First-principles data

- C3 Si2 Ti1 (P63mc, No. 186): PBEsol atomic volume 11.2 Å³ per atom
- Ga4 Ta3 (Immm, No. 71): r2SCAN atomic volume 16.1 Å³ per atom
- Rh3 Y2 Zr1 (P-3m1, No. 164): N12 atomic volume 18.8 Å³ per atom
- Hg1 Se1 (P42/mnm, No. 136): HSE06 atomic volume 31.2 Å³ per atom; vs observed: Hg1 Se1 (F-43m): volume = 28.07 Å³/atom (diffraction)
- Al1 As3 Ga3 P1 (Pmm2, No. 25), +0.5% isotropic strain within the (001) plane: PBEsol atomic volume 22.2 Å³ per atom
- Pd3 Pt3 Ta4 (Cmmm, No. 65): r2SCAN+SOC atomic volume 15.9 Å³ per atom
- SnSe2O6 (P21/c), +1.2% biaxial strain in the (100) plane: PBEsol atomic volume 15.3 Å³ per atom
- Al1 Ga1 Li1 Sc1 (Pmmm, No. 47): SevenNet-l3i5 (machine-learned potential) (remark: doubtful: it relaxed to a cell whose proportions differ from the given one's by over 8%) atomic volume 17.4 Å³ per atom
- YTeI (Pmmn): SCAN+rVV10 atomic volume 38.4 Å³ per atom
- Ba2 H2 S1 (P-3m1, No. 164), at a pressure of 6 GPa: r2SCAN+D3(BJ) atomic volume 22.5 Å³ per atom
- Ba1 In2 La1 (P4/mmm, No. 123): HSE06 atomic volume 34.8 Å³ per atom
- PdAgO2 (Pmmm), -1% biaxial strain in the (001) plane: r2SCAN atomic volume 13.5 Å³ per atom
- Tl2CdZnF6 (P4/mmm), at 8 GPa: SCAN+rVV10 atomic volume 14.2 Å³ per atom
- Ba2 S4 Sn1 (Ama2, No. 40): r2SCAN+SOC atomic volume 30.7 Å³ per atom; vs observed: Ba2 S4 Sn1 (Pna21): volume = 29.54 Å³/atom (diffraction)
- zircon LuVO4: AM05 atomic volume 12.8 Å³ per atom; vs observed: volume = 12.80 Å³/atom (298 K, diffraction)
- Cr1 Ga1 (P213, No. 198): PBEsol (remark: not the ground state; doubtful) atomic volume 13.1 Å³ per atom; vs observed: Cr1 Ga1 (R-3m): volume = 13.78 Å³/atom (diffraction)
- Ge1 Si3 Ta1 W1 (P4mm, No. 99), -0.8% isotropic strain within the (100) plane: HSE06 atomic volume 14.2 Å³ per atom
- O6 Sn2 Ti1 (P-31m, No. 162): r2SCAN+rVV10 atomic volume 11.2 Å³ per atom
- CaSn2Se3 (Immm): r2SCAN atomic volume 27.2 Å³ per atom
- TaV5Pd4 (Cmmm): PET-MAD-S 1.6 (machine-learned potential) atomic volume 14.5 Å³ per atom
- Ga1 In1 S2 Te2 Zn1 (P1, No. 1): r2SCAN+D3(BJ) atomic volume 26.7 Å³ per atom
- Li2 O1 (P42/mnm, No. 136), -3.6% isotropic strain within the (110) plane: PBEsol atomic volume 8.8 Å³ per atom; vs observed: unstrained Li2 O1 (Fm-3m): volume = 8.26 Å³/atom (diffraction)
- Al4 Hg3 Sr2 Zn1 (Amm2, No. 38): r2SCAN atomic volume 22.7 Å³ per atom
- Ba2Rh2Al (R-3m): r2SCAN+SOC atomic volume 32.7 Å³ per atom